Computed values

trigonal manganese platinum telluride MnPtTe$_{3}$ (P$\bar{3}$m1) | r2SCAN+rVV10 | cell volume per atom 27 Å3/atom
BiAc4O4Br (Cmmm) | r2SCAN+rVV10 | cell volume per atom 24 Å3/atom
tetragonal ordered Zr$_{0.5}$Ti$_{2.5}$Sb (P$\bar{4}$m2) | DFT-PBE | cell volume per atom 19 Å3/atom
cubic lithium arsenide (Fm$\bar{3}$m) | DFT-PBE | cell volume per atom 14 Å3/atom [experiment: Li3As (P63/mmc): volume = 16.27 Å³/atom (diffraction)]
monoclinic cesium auride (C2/c) | DFT (r2SCAN) | cell volume per atom 40 Å3/atom [experiment: CsAu (Pm-3m): volume = 38.60 Å³/atom (293 K, diffraction)]
tetragonal lutetium tin telluride Lu$_{2}$SnTe$_{4}$ (P4$_{1}$22) | r2SCAN+rVV10 | cell volume per atom 33 Å3/atom
monoclinic sodium hexathiohypodiphosphate (C2/m) | r2SCAN+rVV10 | cell volume per atom 22 Å3/atom
scheelite scandium phosphate | DFT (r2SCAN) | cell volume per atom 10 Å3/atom [experiment: ScPO4 (I41/amd): volume = 10.43 Å³/atom (diffraction)]
tetragonal sodium orthosilicate (I$\bar{4}$) | DFT (r2SCAN) | cell volume per atom 15 Å3/atom [experiment: Na4SiO4 (P-1): volume = 12.71 Å³/atom (diffraction)]
monoclinic barium strontium titanium oxide BaSrTiO$_{4}$ (C2/m) | DFT (r2SCAN) | cell volume per atom 17 Å3/atom
cubic calcium bromide chloride (F$\bar{4}$3m) | DFT-PBE | cell volume per atom 35 Å3/atom
trigonal tantalum beryllium carbide TaBe$_{4}$C$_{3}$ (P3m1) | DFT (r2SCAN) | cell volume per atom 8 Å3/atom